| Crystal | Space group | Method | Theoretical band gap [eV] | experiment |
|---|---|---|---|---|
| Ca2HfTiO6 | P2_1/c | HSE06 | 4.6 | - |
| Th3Ni3As4 | I-43d | HSE06 | 1.4 | - |
| Sr2HfO4 | Pbam | r2SCAN | 4.0 | - |
| Ba2BiNbO6 | R-3 | HSE06 | 3.1 | Ba2BiNbO6 (double perovskite, R-3): band gap 2.8 eV (film, 300 K, UV-vis-NIR absorption) |
| Cu2GaAlS4 | I-4 | r2SCAN | 1.7 | - |
| BaCO3·H2O | Ama2 | HSE06 | 6.5 | - |
| Ba2La2Bi3 | P213 | r2SCAN+rVV10 | 0.0 | - |
| beta-sodium vanadium trioxide | Pnma | HSE06 | 4.7 | NaVO3 (C2/c): band gap 3.1 eV (powder, 295 K, diffuse reflectance) |
| CsSc9Te12 | Cm | r2SCAN+rVV10 | 0.0 | - |
| BaAg2SiSe4 | Ama2 | HSE06 | 2.3 | BaAg2SiSe4 (tetragonal, I-42m): band gap 1.83 eV |
| BiIn7Ga16N24 | Pm | HSE06 | 1.3 | - |
| Cu3P4S3I3 | Pnma | HSE06 | 2.5 | - |
| NaPb14GdS16 | Fmm2 | HSE06 | 0.9 | - |
| NaCu2Ga3 | P4/nmm | r2SCAN+rVV10 | 0.0 | - |
| Ca2P2Se6 | P2_1/c | HSE06 | 3.2 | - |
| Ru3Zn2 | P-3m1 | r2SCAN | 0.0 | - |